First-principles data

compound	space group	case	functional	remark	result	experiment
zinc-blende indium phosphide(110)	F-43m	12.5 Å film	PBEsol+D3(BJ)	-	valence band maximum below the vacuum level 5.20 eV	ionisation energy 5.69 eV ((110) face, photoelectric threshold)
CdHgSeTe	P3m1	Cu substituting for Cd, 1 in 9	GGA-PBEsol	-	a-axis lattice constant 4.421 Å; c 7.290 Å; ⟨d⟩ from the doped site to its 4 NNs 2.501 Å; ΔV/V (per-atom volumes) -2.000 %	-
HfPtSi (hafnium platinum silicide)	Pnma	-	GGA-PBEsol	-	a-axis lattice constant 6.525 Å; lattice parameter b 3.865 Å; c 7.493 Å	a = 6.549, b = 3.883, c = 7.506 Å (diffraction, on the paper's own axes)
TiGeO4	Pnc2	-	GGA-PBEsol	-	density 5.257 g/cm^3; mean nearest-neighbour distance 1.869 Å; a-axis lattice constant 4.844 Å; lattice parameter b 4.478 Å; c 5.373 Å; average distance d$_{avg}$ from Ge to the 6 nearest atoms 1.910 Å	-
ZrTiO$_4$ (zirconium titanate)	Pmn2$_1$	-	PBEsol+U	-	calculated widest gap in the density of states around E$_F$ 3.446 eV; calculated energy gap between occupied and unoccupied states 3.446 eV	ZrTiO4 (alloy, Pbcn): band gap 3.65 eV (diffuse reflectance at room temperature)
Hf2SnS6	-	neutral Hf vacancy in a sheet, 27-atom cell	r2SCAN meta-GGA	doubtful	E$_{vac}$ − E$_{CBM}$ 5.17 eV	-
D023 hafnium trialuminide(100)	I4/mmm	5.9 Å film	r2SCAN meta-GGA	doubtful: it includes the strain energy of another functional's geometry	surface energy σ 1.85 J m-2	-
PbFI	P4/nmm	-	rev-vdW-DF2	-	calculated smallest valence-to-conduction band gap at the same k-point 1.746 eV	-
SbBN2	R3m	(11-20) surface, 5.8 Å film	MACE-MPA-0 (machine-learned potential)	doubtful: the cells may differ in a second way, such as a distortion that only some of them made, so their differences needn't come from the stated change	surface energy σ -1.63 J m-2	-
MnP-type NiSi	Pnma	(100) surface, 7.8 Å film	GGA-PBE	-	N(E) within ~0.2 eV of E$_F$ 0.561 states/eV per atom	-
InScZnO$_4$ (indium scandium zinc oxide)	R3m	point defect $\mathrm{Ge_{In}}$, 1 in 4	PET-OMat-S (machine-learned potential)	-	substitutional energy 1.36 eV	-
Cd$_4$SSe$_2$Te	Pm	point defect $\mathrm{Te_{Se}}$ (q = 0) (site 2 of 2), under -1% of biaxial strain in the (001) plane (on the ordered crystal's own axes), 32-atom cell, from the pure elements	rSCAN	doubtful: it includes the strain energy of another functional's geometry	E$_f$ 0.63 eV	-
Mn	P4132	(001) surface, 4.4 Å film	DFT-LDA	doubtful	surface energy σ 3.90 J m-2	-
CsBa2PI2	P-6m2	Te substituting for I, 1 in 8	GGA-PBE	-	net magnetic moment of the simulation cell (spin only) 1 μB; maximum spin magnetic moment on a single atom 0.169 μB	-
ZrTa2C3	P-3m1	(10-10) surface, 11.0 Å film	r2SCAN meta-GGA	-	E$_{vac}$ − E$_F$ 4.46 eV	-
In$_3$AlGaAs$_5$ (indium aluminum gallium arsenide)	Cm	(010) slab, 6.3 Å film	GGA-PBE	-	E$_{vac}$ − E$_{CBM}$ 4.62 eV	-